When LuCu3S3 (space group No. 148) is calculated with r2SCAN, the net spin moment is 0.0 Bohr magnetons per atom.

When Ir4Cu (space group No. 87) is calculated with r2SCAN, the net spin moment is 0.0 Bohr magnetons per atom.

When HfNb2C (space group Cmmm) is calculated with r2SCAN, for the best-conducting or the mean polarisation (remark: above a zero of ε1 at 1.59 eV that is too damped to count), the lowest plasmon energy for the most conductive or the average polarisation is 19.94 eV.

We ran r2SCAN+rVV10 on ScSbTe3 (space group No. 160) and found that its net spin moment is 0.0 Bohr magnetons per atom.

When a (100)-oriented surface of LaCuOS (space group No. 129) is calculated with r2SCAN+rVV10, the E_surf is 1.0 J m⁻².

When Cd2ZnS3 (space group No. 36) (temperature: 600, bands: hse06, carriers: electrons, doping: 19) is calculated with phonons at Γ and the response to a field (r2SCAN+rVV10), the zero-frequency dielectric constant ε(0) given to AMSET is 8.7 and the effective polar optical phonon energy ħω_po is 38 meV.

We ran r2SCAN+rVV10 on Hg2CdSe3 (space group Imm2) and found that its K0 is 53 GPa.

When La3Sn7 (space group No. 65) (pH: 7) is calculated with a Pourbaix diagram (r2SCAN, with tabulated energies of ions and oxides), the Pourbaix decomposition energy at pH 7 and 1.23 V is 6.05 eV atom⁻¹, the proportion of atoms other than O and H forming aqueous or gaseous species at 1.23 V and pH 7 is 30 % and the volume of O-bearing solid corrosion products normalized to the volume of material consumed (pH 7, 1.23 V) is 0.9.

We ran phonons alone in r2SCAN, at 300 K on γ-Nb4N3 and found that its r2SCAN electron mean free path at 300 K, including any spin-orbit correction is 3.4 nm and its intrinsic (phonon-limited) resistivity ρe-ph at T = 300 K (r²SCAN plus SOC correction, if any) is 36.17 μΩ-cm.

When a (0001)-oriented surface of RaAl2O4 (space group No. 182) is calculated with r2SCAN, the E_surf is 1.2 J m⁻².

When Ba3O (space group Cmme) is calculated with r2SCAN, the mass per unit volume is 3.20 g cm⁻³, the ΔE vs. competing phases is 19 meV/atom, the cohesive energy is 3.61 eV atom⁻¹ and the DOS(EF) is 0.82 per eV per atom.

We ran r2SCAN, with independent particles on Ca3Ni4Si4 (space group No. 217) and found that its imaginary refractive index k of the film at 193 nm is 1.66, its 193 nm refractive index (RI) of the film is 1.46 and its film thickness required to reach an optical density of 3 at 193 nm is 66 nm.

We ran r2SCAN on LaPdGa6 (space group No. 123) and found that its heat of formation is -0.6 eV atom⁻¹.

We ran r2SCAN on TaNbO2N2 (space group No. 4) and found that its heat of formation is -2.1 eV atom⁻¹.

We ran r2SCAN+rVV10 on ZrGeO4 (space group No. 88) and found that its V/N is 10 Å³ per atom. As measured, ZrGeO4 (I41/a) has a volume of 10.41 Å³/atom (diffraction).

When BeGeP2 (space group No. 122) is calculated with r2SCAN, of the electrons alone, at long wavelengths, the linear birefringence is 0.009 and the n is 3.094.

When cinnabar-type HgSe is calculated with AMSET without the carriers' screening of phonons (r2SCAN's bands fitted to HSE06's, with spin-orbit coupling), the AMSET electron drift mobility at T = 600 K is 30 cm²/(V s), the (S²σ)_max (n-type, T = 600 K, AMSET) is 6.6 μW/(cm K²), the n-type Seebeck coefficient S (10¹⁹ cm⁻³, 600 K, AMSET) is -281 μV/K, the maximum n-type thermoelectric figure of merit at 600 K for an assumed κL is 0.29, the AMSET electron mobility along the second-best axis at 600 K is 24 cm²/(V s) and the polar optical phonon scattering rate of electrons in the pure crystal at 600 K is 167.7 per ps.

When CdP4 (space group No. 14) is calculated with HSE06, the computed band gap is 0.9 eV. In experiments on it, the band gap is 1.15 eV (monoclinic, polycrystal, thermal gap from electrical measurements, resistivity and Hall constant).

We ran r2SCAN on Ti4TaN5 (space group No. 87) and found that its net spin moment is 0.0 Bohr magnetons per atom.

When MgMnB2O5 (space group No. 2) is calculated with HSE06 (remark: with a line 86% as strong at 1173 cm⁻¹), the frequency of the most intense IR-active phonon with the HSE06 hybrid functional is 1413 cm⁻¹.

When Ba2CuO2I (space group No. 11) is calculated with r2SCAN with the gap of HSE06, with independent particles, the imaginary refractive index k of the film at 193 nm is 0.48 and the 193 nm refractive index (RI) of the film is 2.23.

We ran HSE06 on β-NaFeO2-type CdGeN2 and found that its computed smallest direct band-gap energy Eg,dir is 2.27 eV and its bandgap calculated with spin–orbit coupling (SOC) is 2.26 eV.

We ran r2SCAN on Sr3Sn5 (space group No. 63) and found that its r2SCAN superconducting gap anisotropy on the Fermi surface is 25 %, its r2SCAN superconducting coherence length in the clean limit is 400 nm, its clean-limit London penetration depth (r2SCAN) is 89 nm, its twice the first moment of the Eliashberg function α²F(ω) is 61.9 meV² and its logarithmic average phonon frequency ω_log in r2SCAN is 9.3 meV.

When Bi4Ta2O11 (space group No. 2) is calculated with Boltzmann equation in the hybrid HSE06, the proportion of lattice thermal conductivity due to interband phonon tunnelling at 300 K (Boltzmann transport, HSE06) is 49.52 %, the κL,max/κL,min at 300 K (HSE06, BTE) is 1.60, the phonon thermal conductivity κph in the direction where it is lowest, from the Boltzmann equation with HSE06 at 300 K is 1.18 W/mK, the avg. phonon linewidth/frequency (300 K, BTE, HSE06) is 5.69 % and the orientation-averaged phonon thermal conductivity at 300 K calculated with the HSE06 hybrid functional is 1.5 W/mK.